Computed values

Q: What does DFT (r2SCAN) give for the (010) face of Ca1 O4 Y1 (space group Cm) (slab thickness = 3.7 Å)?
A: The computed energy band gap is 0.00 eV.

Task: estimate the hybrid DFT (HSE06) result for Al3 Ru1 Sn2 Y3 (space group P-62m).
Answer: computed energy band gap 0.00 eV

Q: What does MS-B86bl give for Cd6 Sr1 Zn4 (space group P-6m2)?
A: The computed energy band gap is 0.00 eV.

Task: estimate the N12-SX result for Ir1 Se1 Sn1 (space group P2_1/c).
Answer: computed energy band gap 1.02 eV

Task: estimate the hybrid DFT (HSE06) result for the (100) surface of CoNi5 (space group Cmmm) (10.4 Å film).
Answer: computed energy band gap 0.00 eV

Task: estimate the hybrid DFT (HSE06) result for Mg3MoN4 (space group C2/m).
Answer: computed energy band gap 2.95 eV

Task: estimate the DFT (LDA) result for the (110) face of Ag1 H1 S1 (space group Ama2) (slab thickness = 8.6 Å).
Answer: computed energy band gap 1.72 eV

Q: What does revTPSS give for Rb2 Se5 (space group C2/m)?
A: The computed energy band gap is 1.12 eV.

Q: What does hybrid DFT (HSE06) give for the (110) face of Al1 Mn1 Ni1 Ru1 (space group F-43m) (slab thickness = 6.2 Å)?
A: The computed energy band gap is 0.00 eV.

Q: What does DFT (LDA) give for the (100) surface of CoAl3 (space group P42/mnm) (15.5 Å film)?
A: The computed energy band gap is 0.00 eV.

Q: What does SCC-DFTB (tight binding) give for the (10-11) face of hcp Ag (space group P6_3/mmc) (slab thickness = 4.4 Å)?
A: The computed energy band gap is 0.00 eV.
In the lab, bulk Ag (Fm-3m) shows a band gap of 0 eV (a metal, no gap).

Task: estimate the hybrid DFT (HSE06) result for GaGe2Bi (space group I-42d).
Answer: computed energy band gap 0.00 eV

Task: estimate the hybrid DFT (HSE06) result for Hf1 O6 Pd2 (space group P-31m).
Answer: computed energy band gap 2.83 eV

Q: What does HISS give for Ca1 F4 Mg1 (space group C2/c)?
A: The computed energy band gap is 10.48 eV.

Q: What does DFT (r2SCAN) give for the (11-20) surface of SrNiSi2 (space group R3m) (5.8 Å film)?
A: The computed energy band gap is 0.00 eV.

Q: What does r2SCAN+D3(BJ) give for Hf1 Nb1 S2 Te2 (space group Cm)?
A: The computed energy band gap is 0.00 eV.